Simulation summary

compound & symmetry & system & observed & functional & result \\
\hline
NiAs-type LaI & - & - & a = 3.929, c = 9.712 Å (diffraction) & DFT-PBE & lattice parameter a 3.977 angstrom; c-axis lattice parameter 9.711 angstrom; mass per unit volume 6.637 g cm⁻³; mean nearest-neighbour distance 3.342 angstrom; separation of the closest pair of atoms 3.342 angstrom \\
PtTe & R$\bar{3}$m & neutral Te monovacancy, (0001)-oriented, in-plane biaxial strain of -1%, supercell size 28 atoms & - & DFT-PBE & average outward relaxation of the first-neighbor shell around the defect -0.048 angstrom; max. displacement of host atoms 0.152 angstrom \\
cubic ZrC & - & neutral Zr monovacancy, calculated in a cell of 32 atoms & - & DFT-PBE & N(E) within ~0.4 eV of E$_F$ 0.269 states/eV per atom \\
Ti$_2$Sn$_2$TeS$_3$Se$_4$ & - & atomically thin sheet & - & DFT-PBE & mean nearest-neighbour distance 2.546 angstrom; vertical height h between the lowest and highest atoms 3.443 angstrom; lattice parameter a 7.257 angstrom; cell length b 13.22 angstrom; mean interatomic distance between sulfur and its 2 nearest neighbouring atoms 2.444 angstrom; mean interatomic distance between tellurium and its 2 nearest neighbouring atoms 2.877 angstrom \\